Simulation summary

Q: What does r2SCAN+rVV10 give for MgZn3S4 (space group P-43m)?
A: The calculated min. direct gap is 2.94 eV.
In experiments on Zn0.75Mg0.25S (alloy, P63mc), the band gap is 3.95 eV (film, 300 K, optical transmission).

Q: What does r2SCANh give for marcasite-type RuTe2 (space group Pnnm)?
A: The calculated min. direct gap is 1.81 eV, the calculated band gap with SOC is 0.99 eV, the crystal density is 8.63 g/cc and the E_hull (compound itself excluded from the hull) is -491 meV per atom.
When RuTe2 (phase not stated) is measured, the band gap is 0.25 eV (thermal gap). When RuTe2 (pyrite, Pa-3) is measured, the density is 9.066 g/cm³.

Q: What does HSE06 give for Ag2HgSiTeS3 (space group Cm)?
A: The calculated min. direct gap is 1.31 eV.

Q: What does HSE06 give for Cd2HgS3 (space group Cc)?
A: The calculated min. direct gap is 1.52 eV.

Q: What does HSE06 give for In2Ga4O9 (space group P-3c1)?
A: The calculated min. direct gap is 3.82 eV, the crystal density is 6.82 g/cc and the E_hull (compound itself excluded from the hull) is 65 meV per atom.

Task: estimate the HSE06 result for Al2BaO8Ti2 (space group P-3).
Answer: calculated min. direct gap 6.60 eV

Q: What does HSE06 give for Ag2GeHgSe2Te2 (space group C2)?
A: The calculated min. direct gap is 0.58 eV.

Task: estimate the HSE06 result for CoF9Pd2 (space group P-3).
Answer: calculated min. direct gap 1.80 eV

Task: estimate the r2SCAN+rVV10 result for ordered Cd0.25Zn0.75Se (space group I-42m).
Answer: calculated min. direct gap 1.59 eV
As measured, Cd0.25Zn0.75Se (alloy, F-43m) has a band gap of 2.46 eV (film, 15 K, photoluminescence).

Task: estimate the HSE06 result for AgCsTe3Zr (space group Cmc21).
Answer: calculated min. direct gap 0.79 eV

Task: estimate the HSE06 result for CaCuN (space group P42/mmc).
Answer: calculated min. direct gap 1.42 eV

Q: What does HSE06 give for BGO (Bi4Ge3O12)?
A: The calculated min. direct gap is 5.04 eV, the crystal density is 6.94 g/cc and the E_hull (compound itself excluded from the hull) is -35 meV per atom.
Measurements on it find a band gap of 4.1 eV (eulytite, 298 K, approximate) and a density of 7.1 g/cm³ (single crystal).

Q: What does HSE06 give for GeSSe (space group I212121)?
A: The calculated min. direct gap is 2.90 eV.

Q: What does r2SCAN+U give for GeO5PV (space group P21/c)?
A: The calculated min. direct gap is 1.24 eV.

Task: estimate the HSE06 result for ZnMn2O4 (space group I41/amd).
Answer: calculated min. direct gap 3.18 eV, crystal density 5.25 g/cc and E_hull (compound itself excluded from the hull) -23 meV per atom
When it is measured, the band gap is 1.7 eV (spinel, p-type) and the density is 5.2 g/cm³ (hetaerolite).

Q: What does HSE06 give for BaBiNa (space group P-62m)?
A: The calculated min. direct gap is 0.84 eV, the crystal density is 5.51 g/cc and the E_hull (compound itself excluded from the hull) is -77 meV per atom.

Task: estimate the HSE06 result for CdCsNdTe3 (space group Cmcm) (remark: 4f levels left out).
Answer: calculated min. direct gap 2.22 eV and calculated band gap with SOC 1.90 eV

Q: What does HSEsol give for orthorhombic InS?
A: The calculated min. direct gap is 2.48 eV, the crystal density is 5.18 g/cc and the E_hull (compound itself excluded from the hull) is -42 meV per atom.
In experiments on it, the smallest direct gap is 2.58 eV (orthorhombic, single crystal, 10 K, optical absorption) and the density is 5.18 g/cm³.

Q: What does HSE06+D3 give for beta-GaS?
A: The calculated min. direct gap is 2.76 eV, the crystal density is 4.05 g/cc and the E_hull (compound itself excluded from the hull) is -86 meV per atom.
In experiments on it, the smallest direct gap is 2.83 eV (single crystal, 298 K, E0 reflection peak at zone centre, possibly excitonic, same for both polarizations) and the density is 3.86 g/cm³ (298 K).

Task: estimate the HSE06 result for B3Ca4O10Sm (space group Cm) (remark: 4f levels left out).
Answer: calculated min. direct gap 6.24 eV

Q: What does HSE06 give for BaGe7N10 (space group Pc)?
A: The calculated min. direct gap is 3.94 eV, the crystal density is 5.21 g/cc and the E_hull (compound itself excluded from the hull) is 30 meV per atom.

Task: estimate the HSE06 result for LiCaTa2O6F (space group Imma).
Answer: calculated min. direct gap 5.70 eV

Q: What does r2SCAN+rVV10 give for CdGa4Sb4S (space group R3m)?
A: The calculated min. direct gap is 0.41 eV.

Task: estimate the HSE06 result for C2O6Ti (space group Pa-3).
Answer: calculated min. direct gap 3.86 eV, crystal density 2.60 g/cc and E_hull (compound itself excluded from the hull) 29 meV per atom